DFT results

## RuSe4 (space group C2/m), (001)-plane biaxial strain: -1.5%
r²SCAN+rVV10 results
atomic volume: 20.8 A^3/atom

## Al2In3P3Sb2 (space group Imm2), [100] axis strained uniaxially by -0.5%
r²SCAN results
conduction-band effective mass: 0.11 mₑ

## CuCoNb2 (space group I4/mmm), [110] axis strained uniaxially by -1.5%
HSE results
electronic density of states near the Fermi level (within about 0.2 eV): 0.690 states/eV per atom
E(ε) − E(0): 2.874 meV/atom
uniaxial stress (+ tensile, − compressive): -4.288 GPa

## tetragonal GaMn3
GGA-PBEsol results
remark: not the ground state
atomic volume: 11.6 A^3/atom

## Re3Se2Te4 (space group P3m1)
r²SCAN+D3(BJ) results
ΔHf: 0.10 eV/atom

## Nb5C4N (space group R-3m), P = 10 GPa
GGA-PBEsol results
electronic density of states near the Fermi level (within about 0.2 eV): 0.366 states/eV per atom

## SnZnSc2N4 (space group Pm)
HSE results
conduction-band effective mass: 0.22 mₑ

## CdAg2SiSe2Te2 (space group Fmm2)
GGA-PBEsol results
atomic volume: 27.7 A^3/atom

## Ni8Pt2Mn (space group C2/m)
GGA-PBEsol results
average Mn-site bond length (12 nearest neighbors): 2.496 angstrom

## VMo3WC5 (space group Amm2), [001] axis strained uniaxially by +2%
GGA-PBEsol results
electronic density of states near the Fermi level (within about 0.2 eV): 0.376 states/eV per atom
E(ε) − E(0): 5.814 meV/atom
uniaxial stress (+ tensile, − compressive): 10.18 GPa

## CuAlS2 (space group P42/m), on the lattice of CuAlSe2
r²SCAN results
Debye temperature from elastic constants: 180.5 K

## HfPbO3 (space group I4/m)
GGA-PBEsol results
atomic volume: 16.6 A^3/atom
experiment: HfPbO3 (Pbam): volume 14.12 Å³/atom (diffraction)

## Cd3Hg2Se4Te (space group Imm2)
r²SCAN+rVV10 results
remark: doubtful: it includes the strain energy of another functional's geometry
ΔHf: -0.48 eV/atom

## BiAgTe2 (space group R-3m), initialized in the R-3m phase
WC results
electronic density of states near the Fermi level (within about 0.4 eV): 0.236 states/eV per atom

## Co2Ni5SiGe3 (space group P3m1)
WC results
electronic density of states near the Fermi level (within about 0.4 eV): 0.667 states/eV per atom

## Ni2TaW5 (space group P-4m2)
EAM (force field) results
remark: without LO-TO splitting
highest Γ-point phonon frequency: 300 cm-1